Computed values

According to hybrid DFT (HSE06), MgLaPdSi2 (No. 22) has a V/N of 19 Å³ per atom.
At the revPBE0 level, Li3RhO4 (No. 65) ((010) in-plane biaxial strain of -2%) shows a V/N of 9 Å³ per atom.
At the LAK level, Ta2Al (No. 194) shows a V/N of 18 Å³ per atom.
According to r2SCAN+rVV10, Na2AgCl3 (No. 71) has a V/N of 21 Å³ per atom.
In experiments on CdIn2O4 (Fd-3m), the volume is 13.75 Å³/atom (diffraction). According to DFT (PBEsol), cubic spinel CdIn2O4 has a V/N of 14 Å³ per atom.
According to DFT (r2SCAN), La3Tl2Ga (No. 164) has a V/N of 30 Å³ per atom.
According to vdW-DF3-opt2, BeZn3Se3Te (No. 160) has a V/N of 23 Å³ per atom.
At the MACE-MPA-0 (machine-learned potential) level, Zn5S3TeSe (P1) shows a V/N of 23 Å³ per atom.
According to MACE-MPA-0 (machine-learned potential), TaW4 (No. 87) has a V/N of 16 Å³ per atom.
At the vdW-DF-cx level, AgCuSb (No. 129) shows a V/N of 19 Å³ per atom.
According to optB88-vdW, Y4S (No. 166) has a V/N of 28 Å³ per atom.
According to r2SCAN+D3(BJ), H2AsPZrO6 (No. 156) has a V/N of 13 Å³ per atom.
At the hybrid DFT (HSE06) level, Ag4InSn3Sb4 (No. 6) shows a V/N of 24 Å³ per atom.
According to rVV10, HfZrTiS6 (No. 156) has a V/N of 22 Å³ per atom.
According to DFT (PBEsol), Sn3GeTe4 (Pm-3m) has a V/N of 30 Å³ per atom.
At the PET-OMat-S (machine-learned potential) level, MgCdSeTe (R3m) (at 4 GPa) shows a V/N of 29 Å³ per atom.